First-principles data

Task: estimate the r²SCAN+rVV10 result for the (1 1 2) face of Ba2Bi6O8Se3 in P-4m2, #115.
Answer: E_surf 0.60 J/m²

Q: What does DFT-r2SCAN give for the (1 0 0) face of BaLa2Th(BO3)4 in P-1, #2?
A: The E_surf is 0.63 J/m².

Task: estimate the PBE0 result for Ba3La(BO3)3 in R-3.
Answer: total magnetic moment per atom 0.00 μB/atom

Task: estimate the r²SCAN+rVV10 result for Li2MgSe2 in P-3m1.
Answer: mean atomic volume 18.5 A^3/atom

Q: What does r²SCAN+DMFT at 600 K, paramagnetic give for LuV(BO3)2 in R-3 (double counting: following, kelvin: 600)?
A: The DMFT gap in the paramagnetic phase is 2.1 eV, the largest long-lived local moment of the paramagnet along a single axis from dynamical mean-field theory is 1.98 μB and the largest DMFT instantaneous on-site magnetic moment (z component) is 2.14 μB.

As measured, NbB2 (P6/mmm) has a band gap of 0 eV (a metal, no gap).
Task: estimate the DFT-r2SCAN result for niobium diboride in R-3m, #166.
Answer: theoretical VBM–CBM gap 0.00 eV

Q: What does r²SCAN+rVV10 give for HgZnGeTe4 in I-4, #82 (temperature: 300)?
A: The lattice thermal conductivity along the c axis at 300 K (BTE, r2SCAN) is 0.96 W/mK.

Q: What does r²SCAN+rVV10 give for the (1 0 0) face of ordered In0.875Al0.125Sb in F-43m, #216?
A: The E_surf is 0.69 J/m².

Q: What does DFT-r2SCAN give for TiPdSi in Pnma, #62?
A: The crystallographic density D_x is 6.87 g/cm3, the decomposition energy (negative if stable) is -92 meV atom⁻¹, the E_coh is 5.35 eV/atom and the electronic density of states at the Fermi level N(E_F) is 0.13 per eV per atom.

Task: estimate the DFT-r2SCAN result for Nb4CoNi in P4/mcc.
Answer: ΔH_f -0.13 eV/atom

Q: What does HSE06, on the structure from r²SCAN+U+rVV10, of the electrons alone, at long wavelengths give for CuTiF6 in P2/c?
A: The n is 1.602 and the birefringence magnitude is 0.032.

Experiment gives Ni5HfO4(BO3)2 (Pnma) a volume of 9.78 Å³/atom (diffraction).
Task: estimate the r²SCAN+U result for Ni5HfO4(BO3)2 in Pnma, #62.
Answer: mean atomic volume 9.8 A^3/atom

Q: What does anisotropic Eliashberg theory in r²SCAN give for Hf3Ti2TaN6 in R3m, #160?
A: The superconducting transition temperature from anisotropic Eliashberg theory with the r2SCAN functional is 8.3 K.

Task: estimate the DFT-r2SCAN result for YNbN2 in R-3m, #166.
Answer: bulk modulus K 242 GPa

Q: What does DFT-HSE06 give for HgW6O18 in P6, #168 (temperature: 300)?
A: The lattice part of the thermal conductivity parallel to c at 300 K (Boltzmann transport theory, HSE06 hybrid DFT) is 8.83 W/mK.

Task: estimate the r²SCAN, harmonic result for Tb4Ti3O12 in P-1, #2.
Answer: frequency of the lowest-lying optic mode at the Brillouin-zone centre (r²SCAN, imaginary taken as negative) 43 cm⁻¹, frequency of the top phonon branch at Γ at the r2SCAN level, ignoring LO-TO splitting 779 cm⁻¹, softest cell-doubling zone-boundary phonon in r2SCAN (imaginary frequencies given as negative) -18 cm⁻¹, largest imaginary phonon frequency (r2SCAN, given as negative, 0 if none) -18 cm⁻¹ and maximum phonon energy ħω_max (r²SCAN) 779 cm⁻¹